First-principles data

A (001)-oriented surface of tolovkite (IrSbS) (6.0 Å thin film) was studied in r2SCAN meta-GGA, where its EA equals 4.49 eV. Se substituting for O (site 1 of 3) in LaB3O6 [C2/c] (1 in 36) was studied in HSE06 hybrid DFT, where its computed largest gap near E_F equals 5.543 eV and its computed gap between the highest occupied and lowest unoccupied levels equals 5.543 eV. The (11-20) surface of Sc2SeS [P63/mmc] (5.5 Å film) was studied in DFT (PBEsol), where its surface energy per unit area equals 1.16 J m-2. MgZn2O3 (11-20) [P-3m1] (4.5 Å thin film) was studied in OFR2 (remark: doubtful), where its work function Φ equals 4.53 eV. A (110) film of Co2AlSi (around 8 Å in thickness, indices relative to the ordered structure's axes, outermost Al exchanged for Ga) was studied in r2SCAN meta-GGA, where its magnetic moment equals 0.37 μB/atom. WPd2Au2 [Cm] was studied in DFT (PBEsol), where its N(E) within ~0.4 eV of E_F equals 0.578 states/eV per atom and its energy relative to the composition-weighted average of WPd4 and WAu4 in their I4/m forms equals -105.2 meV/atom. The As_{Ge} defect (site 3 of 3) in Rh4Ge3Si [Pm] (sublattice concentration 1/12) was studied in HISS, where its N(E) within ~0.4 eV of E_F equals 0.299 states/eV per atom. When Gd2O2S (P-3m1) is measured, the formation enthalpy is -1744 kJ/mol (powder, average of compiled experimental values). Within MACE-MPA-0 (machine-learned potential), hexagonal gadolinium oxysulfide is found to have a formation energy of -3.26 eV per atom. Within PET-MAD-S 1.6 (machine-learned potential), Mg5La2Y [I4/mmm] is found to have a volume of 28.0 Å³/atom. Within PET-OMat-S (machine-learned potential), the Sb_{Sn} defect (site 3 of 6) in Sn6GeSi5 [Pm] (sublattice concentration 1/12) is found to have a substitution energy of 0.12 eV. Within r2SCAN meta-GGA, PtNiCu6 [C2/m] is found to have a N(E) within ~0.4 eV of E_F of 0.493 states/eV per atom. The (110) surface of AuCuSi [F-43m] (10.1 Å film) was studied in HSE06 hybrid DFT, where its computed E_gap equals 0.00 eV. The neutral N_{i} defect in Ti2ZnO [P21/m] (32 atoms per supercell, pure elements as reference) was studied in HSE06 hybrid DFT (remark: doubtful: it includes the strain energy of another functional's geometry), where its ΔE_f equals -1.78 eV. Pb6S2TeSe3 [C2] was studied in DFT (PBEsol), where its formation energy equals -0.49 eV per atom. The (001) surface of LiLaGe2 [Pnma] (5.4 Å film) was studied in DFT (PBEsol), where its EA equals 3.17 eV. Within r2SCAN+SOC, the (11-20) surface of Sr6Pt2Au [P-31m] (3.7 Å film) (remark: doubtful: it includes the strain energy of another functional's geometry) is found to have a surface energy per unit area of 0.66 J m-2. Within r2SCAN meta-GGA, the neutral Va_{In} defect (site 1 of 2) in Pd15AuIn4 [P4/mmm] (40-atom simulation cell) is found to have a N(E) within ~0.4 eV of E_F of 0.842 states/eV per atom. Within HSE03, GaAl6P6Sb [Cm] is found to have a computed largest gap near E_F of 0.265 eV and a computed gap between the highest occupied and lowest unoccupied levels of 0.265 eV. Within DFT (PBEsol), the Se_{S} defect in CsCu3S2 [P-3m1] (sublattice concentration 1/12) is found to have a substitution energy of 0.40 eV. Within HSE06 hybrid DFT, the (100) surface of Pd4Sn [Fdd2] (9.6 Å film) is found to have a computed E_gap of 0.00 eV. Within AM05, the Cl_{F} defect in LuF3 (lutetium fluoride) [Pm-3m] (sublattice concentration 1/24) is found to have a computed largest gap near E_F of 5.969 eV and a computed gap between the highest occupied and lowest unoccupied levels of 5.969 eV. Within vdW-DF3-opt2, RbH2OF (010) [Pnma] (6.2 Å thin film) (remark: doubtful: it includes the strain energy of another functional's geometry) is found to have a surface energy per unit area of 0.34 J m-2. The (010) surface of Rb2Au2SeTe [Amm2] (10.5 Å film) was studied in HSEsol (remark: doubtful: the cells may differ in a second way, such as a distortion that only some of them made, so their differences needn't come from the stated change), where its computed smallest valence-to-conduction band gap at the same k-point equals 2.395 eV. Within r2SCAN+rVV10, vanadium substituting for Ta in TaSnPtS6 [P1] (sublattice concentration 1/4) is found to have a spin polarization ratio near the Fermi energy of -2.33 %, a cell spin magnetic moment of 2.027 μB and a maximum local spin moment of 2.087 μB.